Calculated properties

tetragonal Sr2RuMnO6 in I4/m, #87
functional: mBEEF
remark: not the ground state; doubtful: the run may have ended in a false, metastable or unconverged electronic or spin state
density of states within about 0.4 eV of the Fermi level: 0.508 states/eV per atom
spin polarisation near the Fermi level: 18.80 %

rhombohedral Sc3InAlN5 in R3m, #160, +0.75% biaxial strain in the (10-10) plane
functional: PBEsol
volume: 11.0 Å³ per atom

hexagonal YAgAl in P-6m2, #187
functional: r²SCAN
density: 5.737 g/cm³
mean distance to the nearest neighbour: 2.828 Å
lattice constant a: 4.618 Å
lattice constant c: 7.013 Å
shortest distance from Ag to another atom: 2.674 Å

MgCu2SiS4 in Pmn21, +1.5% biaxial strain in the (100) plane, other dimensions held
functional: r²SCAN
mean electron effective mass: 0.26 electron masses

C6H8N10O10 in P-1, at 3 GPa
functional: HSE06+BSE
binding energy of the lowest direct exciton: 2.267 eV
energy of the lowest bright exciton: 2.548 eV

monoclinic Fe5Ni6Si in C2/m, #12
functional: r2SCAN+rVV10
net magnetic moment: 1.49 μB per atom

tetragonal Nb5Se2 in I4/mmm, #139
functional: rVV10
bulk modulus: 81 GPa

monoclinic Y3Al3In2N8 in P2/m, #10, on the lattice of Y3Sc3In2N8
functional: PBEsol
mean electron effective mass: 0.19 electron masses

orthorhombic CoAu4Cu3 in Pmmm, #47
functional: HISS
remark: doubtful: it relaxed to a cell whose proportions differ from the given one's by over 8%
density of states within about 0.2 eV of the Fermi level: 0.213 states/eV per atom
spin polarisation near the Fermi level: 2.22 %
largest spin moment on one atom: 2.481 μB

cubic Cu3AsS4 in P-43m, #215, +3% uniaxial strain along [001]
functional: MS-B86bl
volume: 18.7 Å³ per atom
experiment: unstrained Cu3AsS4 (Pmn21): volume = 18.37 Å³/atom (diffraction)

monoclinic Sr4MgZnSb4 in Cm, #8
functional: PBEsol
hole mass (harmonic mean over directions): 0.286 m_e

HfTiNb2Si4 in Pmmm
functional: optB88-vdW
density of states within about 0.2 eV of the Fermi level: 0.526 states/eV per atom